Calculated properties

Task: estimate the PW91 result for VLi8O6 [No. 148] ((0001) plane strained biaxially by +2.25%).
Answer: total magnetic moment per atom 0.07 μB per atom

Task: estimate the r²SCAN result for D022 GaMn3 [No. 139].
Answer: electronic density of states near the Fermi level (within about 0.2 eV) 0.538 states/eV per atom, ⟨v_F⟩ 3.581 10⁵ m/s, spin polarization around the Fermi energy -60.12 % and highest spin moment of any atom 3.373 μ_B
As measured, GaMn3 (I4/mmm) has an ordered moment of 2 μB (powder, for Mn, neutron diffraction).

Q: What does rev-vdW-DF2 give for SiC [No. 187] (+3.6% (0001) biaxial strain, out-of-plane dimension fixed)?
A: The theoretical energy gap is 1.28 eV.
As measured, unstrained SiC (4H, P63mc) has a band gap of 3.23 eV (approximate).

Task: estimate the rev-vdW-DF2 result for hexagonal Co2Ge [No. 194].
Answer: electronic density of states near the Fermi level (within about 0.2 eV) 1.078 states/eV per atom

Q: What does PBE give for NiCoRuSi6 [No. 107]?
A: The cell parameter a is 3.819 Å, the lattice parameter c is 16.96 Å, the density is 5.200 g cm⁻³ and the average nearest-neighbour interatomic distance is 2.343 Å.

Q: What does PBE give for NiMnVSi [No. 119] (under 16 GPa)?
A: The theoretical energy gap is 0.00 eV.

Task: estimate the PBEsol result for VTaN2 [No. 156] (under 3 GPa).
Answer: cell volume per atom 11.5 Å^3/atom

Q: What does PBE give for NbZr2Sr3O9 [No. 164] (uniaxial strain ∥ [11-20]: +2.25%) (remark: doubtful: the cells may differ in a second way, such as a distortion that only some of them made, so their differences needn't come from the stated change)?
A: The minimum distance from Sr to its nearest neighbors is 2.711 Å.

Task: estimate the PBEsol result for Ti2SrBaO6 [No. 38].
Answer: ΔH_f -3.25 eV per atom

Q: What does r²SCAN give for AlBAs2 [No. 187] (remark: doubtful: it includes the strain energy of another functional's geometry)?
A: The ΔH_f is 0.52 eV per atom.

Task: estimate the PBEsol result for ZrTiPd2Si4 [Pm].
Answer: electronic density of states near the Fermi level (within about 0.2 eV) 0.305 states/eV per atom

Task: estimate the PBE+D3(BJ) result for SbTaF8 [No. 12] (remark: doubtful).
Answer: orientationally averaged effective hole mass (harmonic average) 0.732 m0